Computed values

Within r²SCAN, Fr<sub>2</sub>KAgF<sub>6</sub> (space group Fm-3m, no. 225) is found to have a lattice parameter a of 9.297 angstrom.
Within r²SCAN, ordered Sr<sub>0.25</sub>Ca<sub>0.75</sub>Pt<sub>2</sub> (space group Cm, no. 8) is found to have a lattice parameter a of 9.425 angstrom, a unit cell dimension b of 5.440 angstrom and a lattice parameter c of 9.428 angstrom.
Within HSE06, Hg substituting for Zn in ZnAu2F8 (space group P21/c) (1 in 4) is found to have a lattice parameter a of 5.664 angstrom, a unit cell dimension b of 5.834 angstrom, a lattice parameter c of 11.25 angstrom, an average distance from the dopant site to its 6 nearest neighbors of 2.313 angstrom and a relative change in mean atomic volume of 2.277 %.
N<sub>C</sub> (site 4 of 8) in ZrSiC<sub>2</sub> (space group P3m1, no. 156) (doped with 4.17% nitrogen) was studied in PBEsol, where its lattice parameter a equals 3.297 angstrom, its lattice parameter c equals 22.22 angstrom, its average distance from the dopant site to its 4 nearest neighbors equals 2.031 angstrom and its relative change in mean atomic volume equals -0.404 %.
ordered CsNaSe<sub>0.5</sub>Te<sub>0.5</sub> (space group P4mm, no. 99) was studied in PBEsol, where its lattice parameter a equals 5.081 angstrom, its lattice parameter c equals 8.325 angstrom, its density equals 4.005 g cm⁻³, its mean nearest-neighbour distance equals 3.246 angstrom and its average bond length from Cs to its 9 closest atoms equals 3.818 angstrom.
Within r²SCAN, Cr<sub>Y</sub> in zircon-type YVO<sub>4</sub> (sublattice concentration 1/8) is found to have a lattice parameter a of 7.036 angstrom, a lattice parameter c of 6.316 angstrom, an average distance from the dopant site to its 8 nearest neighbors of 2.275 angstrom and a relative change in mean atomic volume of -2.084 %.
SrHOBr (space group C2/m, no. 12) was studied in HSE06, where its lattice parameter a equals 11.21 angstrom, its unit cell dimension b equals 4.300 angstrom, its lattice parameter c equals 7.368 angstrom, its density equals 3.619 g cm⁻³, its mean nearest-neighbour distance equals 1.834 angstrom and its conventional-cell β equals 107.6 degrees.
H2HgNCl (space group Pmma) was studied in rVV10, where its lattice parameter a equals 6.879 angstrom, its unit cell dimension b equals 4.384 angstrom and its lattice parameter c equals 5.112 angstrom.
Nb<sub>Sn</sub> (site 2 of 2) in ordered Sn<sub>0.25</sub>Si<sub>0.25</sub>Ge<sub>0.5</sub> (space group Pmc2<sub>1</sub>, no. 26) (sublattice concentration 1/8) was studied in r²SCAN, where its lattice parameter a equals 4.076 angstrom, its unit cell dimension b equals 8.287 angstrom, its lattice parameter c equals 11.67 angstrom, its average distance from the dopant site to its 4 nearest neighbors equals 2.529 angstrom and its relative change in mean atomic volume equals -0.712 %.
Within r²SCAN, YRuSn<sub>3</sub> (space group I4mm, no. 107) is found to have a lattice parameter a of 4.695 angstrom, a lattice parameter c of 11.04 angstrom, a density of 7.452 g cm⁻³, a mean nearest-neighbour distance of 2.698 angstrom and a smallest interatomic separation of 2.488 angstrom.
Within r²SCAN, LaHg2Zn (space group Fm-3m) is found to have a lattice parameter a of 7.276 angstrom.
Sc<sub>Sn</sub> in Sr<sub>2</sub>SnO<sub>4</sub> (space group Cmce, no. 64) (doped with 16.7% scandium) was studied in r²SCAN, where its lattice parameter a equals 5.717 angstrom, its unit cell dimension b equals 12.55 angstrom, its lattice parameter c equals 5.806 angstrom, its average distance from the dopant site to its 6 nearest neighbors equals 2.075 angstrom and its relative change in mean atomic volume equals 0.100 %.
When HfNi2Al (Fm-3m) is measured, a = 6.08 Å. Within r²SCAN, Heusler HfNi2Al (space group Fm-3m) is found to have a lattice parameter a of 6.042 angstrom.
Within r²SCAN, Rh substituting for Pt in HfZr2Pt4Sb4 (space group Fmm2) (1 in 12) is found to have a lattice parameter a of 8.987 angstrom, a unit cell dimension b of 8.987 angstrom, a lattice parameter c of 12.56 angstrom, an average distance from the dopant site to its 7 nearest neighbors of 2.687 angstrom and a relative change in mean atomic volume of -0.244 %.
Hf<sub>3</sub>S<sub>2</sub>SeTe<sub>3</sub> (space group Cm, no. 8) was studied in r²SCAN+D3(BJ), where its lattice parameter a equals 14.91 angstrom, its unit cell dimension b equals 3.815 angstrom and its lattice parameter c equals 9.150 angstrom.
Al substituting for Ge (6-fold site) in EuCoGe3 (space group I4mm) (1 in 15) was studied in PBEsol, where its lattice parameter a equals 4.226 angstrom, its lattice parameter c equals 9.847 angstrom, its average distance from the dopant site to its 2 nearest neighbors equals 2.357 angstrom and its relative change in mean atomic volume equals -0.007 %.
Within r²SCAN, Sb<sub>S</sub> in vysotskite (PdS) (space group P4<sub>2</sub>/m, no. 84) (sublattice concentration 1/16) is found to have a lattice parameter a of 6.511 angstrom, a lattice parameter c of 6.710 angstrom, an average distance from the dopant site to its 4 nearest neighbors of 2.551 angstrom and a relative change in mean atomic volume of 2.237 %.
Ca<sub>5</sub>AuSi<sub>2</sub> (space group Fmmm, no. 69) was studied in r²SCAN, where its lattice parameter a equals 10.76 angstrom, its unit cell dimension b equals 10.78 angstrom and its lattice parameter c equals 15.04 angstrom.
Within r²SCAN, Cu<sub>Ag</sub> (site 2 of 2) in 4H hexagonal Ag (sublattice concentration 1/36) is found to have a lattice parameter a of 2.894 angstrom, a lattice parameter c of 9.470 angstrom, an average distance from the dopant site to its 12 nearest neighbors of 2.855 angstrom and a relative change in mean atomic volume of -0.831 %.
Within r²SCAN, Hf<sub>2</sub>NbSiC<sub>4</sub> (space group Pmc2<sub>1</sub>, no. 26) is found to have a lattice parameter a of 3.396 angstrom, a unit cell dimension b of 6.101 angstrom and a lattice parameter c of 10.72 angstrom.
Within r²SCAN+rVV10, S substituting for Se (next to 3 Sb) in Sn2Sb2Se5 (space group P-3m1) (2.86% S) is found to have a lattice parameter a of 4.108 angstrom, a lattice parameter c of 16.59 angstrom, an average distance from the dopant site to its 3 nearest neighbors of 2.677 angstrom and a relative change in mean atomic volume of -0.303 %.
Within r²SCAN, In<sub>Sn</sub> in Cu<sub>2</sub>Sn (space group P4/nmm, no. 129) (sublattice concentration 1/8) is found to have a lattice parameter a of 3.888 angstrom, a lattice parameter c of 6.217 angstrom, an average distance from the dopant site to its 9 nearest neighbors of 2.759 angstrom and a relative change in mean atomic volume of -0.188 %.
Within r²SCAN, ordered Hf<sub>2.5</sub>Ti<sub>0.5</sub>CN<sub>2</sub> (space group P-3m1, no. 164) is found to have a lattice parameter a of 3.200 angstrom and a lattice parameter c of 15.63 angstrom.
ordered Nb<sub>0.75</sub>Ta<sub>0.25</sub> (space group Fmmm, no. 69) was studied in r²SCAN, where its lattice parameter a equals 6.618 angstrom, its unit cell dimension b equals 6.607 angstrom, its lattice parameter c equals 13.18 angstrom, its density equals 10.59 g cm⁻³, its mean nearest-neighbour distance equals 2.847 angstrom and its average bond length from Ta to its 8 closest atoms equals 2.860 angstrom.